Simulation summary

| compound | space group | case | functional | remark | result | measured |
|---|---|---|---|---|---|---|
| Sc4AlN5 | I4/m | neutral N vacancy defect (Vac_N) (next to 1 Al and 5 Sc), 30-atom cell | HSE06 hybrid DFT | - | calculated maximum gap around the Fermi energy 0.513 eV; calculated ε(lowest unoccupied) − ε(highest occupied) 0.000 eV | - |
| CuInSiO4 | Imma | Bi dopant on a Si site (Bi_Si), 1 in 6 | SCAN+rVV10 | - | calculated maximum gap around the Fermi energy 0.401 eV; calculated ε(lowest unoccupied) − ε(highest occupied) 0.047 eV | - |
| Ga5Al2As6Sb | R3m | Mg substituting for Al (next to 4 As), 1 in 6 | r2SCAN meta-GGA | doubtful | calculated maximum gap around the Fermi energy 0.492 eV | - |
| Cd4ZnSe2Te3 | C2 | I dopant on a Te site (I_Te) (site 3 of 3), 1 in 9 | DFT-LDA | - | calculated maximum gap around the Fermi energy 0.285 eV; calculated ε(lowest unoccupied) − ε(highest occupied) 0.000 eV | - |
| SrLa2SnO6 | R-3 | Ba dopant on a Sr site (Ba_Sr), 1 in 4 | HSE06 hybrid DFT | - | calculated maximum gap around the Fermi energy 5.184 eV; calculated ε(lowest unoccupied) − ε(highest occupied) 5.184 eV | - |
| MgZrN2 | Pnma | Al dopant on a Mg site (Al_Mg), 1 in 8 | HSE06 hybrid DFT | - | calculated maximum gap around the Fermi energy 2.168 eV; calculated ε(lowest unoccupied) − ε(highest occupied) 0.000 eV | - |
| Rb2ZnAsH | P21/m | - | r2SCAN+D4 | - | calculated maximum gap around the Fermi energy 1.948 eV; calculated ε(lowest unoccupied) − ε(highest occupied) 1.948 eV | - |
| Cd3Zn3S4Te2 | Cm | - | B3LYP+SOC | - | calculated maximum gap around the Fermi energy 1.432 eV; calculated ε(lowest unoccupied) − ε(highest occupied) 1.432 eV | - |
| strontium tellurate (SrTeO4) | I41/a | neutral O vacancy defect (Vac_O), 24-atom cell | HSE06 hybrid DFT | - | calculated maximum gap around the Fermi energy 3.769 eV; calculated ε(lowest unoccupied) − ε(highest occupied) 3.769 eV | - |
| Pb7Se4Te3 | Cm | P dopant on a Se site (P_Se) (site 2 of 4), 1 in 12 | HSE06 hybrid DFT | - | calculated maximum gap around the Fermi energy 0.550 eV; calculated ε(lowest unoccupied) − ε(highest occupied) 0.000 eV | - |
| Cu3TeS3F | R3m | Se dopant on a Te site (Se_Te), 1 in 4 | HSE06 hybrid DFT | - | calculated maximum gap around the Fermi energy 1.487 eV; calculated ε(lowest unoccupied) − ε(highest occupied) 1.487 eV | - |
| Bi2S3O12 | C2/c | - | vdW-DF-cx | - | calculated maximum gap around the Fermi energy 4.213 eV; calculated ε(lowest unoccupied) − ε(highest occupied) 4.213 eV | - |
| indium phosphide (InP) | - | neutral interstitial O (O_i), 32-atom cell | HSE06 hybrid DFT | - | calculated maximum gap around the Fermi energy 1.373 eV; calculated ε(lowest unoccupied) − ε(highest occupied) 1.373 eV | undoped InP (F-43m): band gap = 1.3 eV (300 K) |
| Ga4AlP3Sb2 | Cm | Ge dopant on a Ga site (Ge_Ga) (site 2 of 4), 1 in 12 | DFT-LDA | - | calculated maximum gap around the Fermi energy 0.337 eV; calculated ε(lowest unoccupied) − ε(highest occupied) 0.000 eV | - |
| In8P5As2Sb | Amm2 | - | HSE06 hybrid DFT | - | calculated maximum gap around the Fermi energy 0.710 eV; calculated ε(lowest unoccupied) − ε(highest occupied) 0.710 eV | - |
| Mg3HgS4 | Cmmm | - | SCAN0 | - | calculated maximum gap around the Fermi energy 1.956 eV; calculated ε(lowest unoccupied) − ε(highest occupied) 1.956 eV | - |
| MgPb4Se5 | C2/m | Li substituting for Pb (site 1 of 2), 1 in 12 | DFT (PBEsol) | - | calculated maximum gap around the Fermi energy 0.529 eV; calculated ε(lowest unoccupied) − ε(highest occupied) 0.000 eV | - |
| Na2SrSnCl6 | R3 | Zn dopant on a Na site (Zn_Na) (site 1 of 2), 1 in 8 | B1WC | - | calculated maximum gap around the Fermi energy 2.311 eV; calculated ε(lowest unoccupied) − ε(highest occupied) 1.807 eV; cell spin magnetic moment 1 μB; largest local magnetic moment (spin contribution) 0.400 μB | - |
| BaAl4O7 | Pmn21 | Ga dopant on an Al site (Ga_Al) (site 2 of 2), 12.5% Ga | r2SCAN0 | - | calculated maximum gap around the Fermi energy 6.899 eV; calculated ε(lowest unoccupied) − ε(highest occupied) 6.899 eV | - |
| ZnO2 | Pa-3 | Fe substituting for Zn, 6.25% Fe | DFT (PBEsol) | doubtful | calculated maximum gap around the Fermi energy 0.686 eV | ZnO2 (Pa-3): band gap = 4.6 eV (nanostructure, optical absorption) |
| MgZnIn4O8 | R3m | neutral O vacancy defect (Vac_O) (next to 2 In, 1 Mg and 1 Zn), 28-atom cell | HSE06 hybrid DFT | - | calculated maximum gap around the Fermi energy 1.015 eV; calculated ε(lowest unoccupied) − ε(highest occupied) 1.002 eV | - |
| Cs2LiMnO4 | Cmc21 | Re dopant on a Mn site (Re_Mn), 1 in 4 | HSE06 hybrid DFT | - | calculated maximum gap around the Fermi energy 2.291 eV; calculated ε(lowest unoccupied) − ε(highest occupied) 2.291 eV; cell spin magnetic moment 6 μB; largest local magnetic moment (spin contribution) 1.640 μB | - |
| Sc2GaAl2N5 | R3m | Cd dopant on an Al site (Cd_Al) (site 2 of 2), 1 in 8 | DFT-LDA | - | calculated maximum gap around the Fermi energy 1.088 eV; calculated ε(lowest unoccupied) − ε(highest occupied) 0.000 eV | - |
| Bi2Pt2O7 | Fd-3m | As substituting for Bi, 1 in 8 | DD-RSH-CAM | - | calculated maximum gap around the Fermi energy 2.366 eV; calculated ε(lowest unoccupied) − ε(highest occupied) 2.366 eV | - |